LiAl12 (I4/mmm, tetragonal) | r2SCAN | D_calc 2.44 g cm⁻³ | E_hull (compound itself excluded from the hull) 96 meV per atom | cohesive energy 3.38 eV/atom | density of states at the Fermi level 0.34 per eV per atom
Ba3Lu4O9 (R3, rhombohedral) | HSE06 | calculated minimum direct band gap 4.99 eV | calculated Eg (with SOC) 4.96 eV; vs experimental value: band gap 5.64 eV (powder, diffuse reflectance)